First-principles data

Crystal & Symmetry & System & Functional & Remark & Result & expt. \\
\hline
ZnCd2Hg3S3Te3 & Cm & - & r²SCAN & - & shortest distance between two atoms 2.322 Å & - \\
NbTa$_{3}$TiC$_{5}$ & R3m & lead on the tantalum site ($\mathrm{Pb_{Ta}}$) (site 3 of 3), 11.1% Pb-doped & GGA-PBEsol & - & density of states within about 0.4 eV of the Fermi level 0.318 states/eV per atom & - \\
Co$_{3}$Ru$_{4}$ & R$\bar{3}$m & - & GGA-PBEsol & - & volume 12.1 Å³ per atom & - \\
CuNi(11$\bar{2}$0) & P$\bar{6}$m2 & 7.4 Å thin film & GGA-PBEsol & doubtful & net moment 0.19 μB per atom & - \\
PdSe2 & Pbca & neutral Se vacancy, 24-atom cell & r²SCAN+rVV10 & - & mean outward shift of the defect site's first shell of neighbours -0.001 Å; largest shift of a host atom 0.143 Å & - \\
NaKTe & F$\bar{4}$3m & - & GGA-PBE & - & volume 39.8 Å³ per atom & NaKTe (Pnma): volume 33.78 Å³/atom (diffraction) \\
molybdenum mononitride(11$\bar{2}$0) & P6$_{3}$/mmc & 5.7 Å thin film & GGA-PBEsol & - & density of states within about 0.2 eV of the Fermi level 0.568 states/eV per atom & - \\
AlInN2 & R-3m & (11-20) surface, 9.2 Å film & LDA & - & surface energy 2.13 J/m² & - \\